{"formula": "AlO(OH)", "sg": "Pca21", "xc": "the RPA on the volume (on r²SCAN's orbitals)", "volume in the random-phase approximation [Å³ per atom]": 7.19, "measured": "AlO(OH) (Pnma): volume = 7.38 Å³/atom (diffraction)"}
{"formula": "orthorhombic triiron boride", "xc": "r2SCAN", "modulus of rigidity [GPa]": 107, "Young's modulus [GPa]": 274, "measured": "Fe3B (amorphous): Young's modulus = 175.5 GPa (293 K)"}
{"formula": "AlGeTe", "sg": "#166", "xc": "G0W0 from r²SCAN (with r²SCAN's spin-orbit coupling added)", "calculated minimum direct band gap (G0W0+SOC) [eV]": 1.32, "calculated offset of the smallest direct gap above the band gap in G0W0 with SOC [eV]": 0.00}
{"formula": "PtGeO3", "sg": "#148", "xc": "r2SCAN", "net magnetization [μB/atom]": 0.00}